{"formula": "rutile TiO2", "sg": "P42/mnm", "xc": "GGA-PBE", "atomic volume [Å3/atom]": 11, "observed": "volume 10.38 Å³/atom (diffraction)"}
{"formula": "L10-ordered MnGa", "case": "at 6 GPa", "xc": "DFT-LDA", "atomic volume [Å3/atom]": 12}
{"formula": "Ba2CaTeO6", "sg": "Fm-3m", "case": "at 12 GPa", "xc": "GGA-PBE", "atomic volume [Å3/atom]": 14}
{"formula": "ScGaAs₂", "sg": "P3m1", "xc": "GGA-PBEsol", "atomic volume [Å3/atom]": 25}
{"formula": "CdZn₅S₅Se", "sg": "P3m1", "case": "+1% biaxial strain in the (11-20) plane", "xc": "GGA-PBE", "atomic volume [Å3/atom]": 22}
{"formula": "LiAgF₂", "sg": "Cm", "case": "-0.8% uniaxial strain along [100]", "xc": "PET-MAD-S 1.6 (machine-learned potential)", "atomic volume [Å3/atom]": 12}
{"formula": "NiPtGeSi", "sg": "Pm", "xc": "GGA-PBE", "atomic volume [Å3/atom]": 15}
{"formula": "ordered LaSb₀.₂₅As₀.₇₅", "sg": "Pm3̄m", "xc": "PET-MAD-S 1.6 (machine-learned potential)", "atomic volume [Å3/atom]": 31}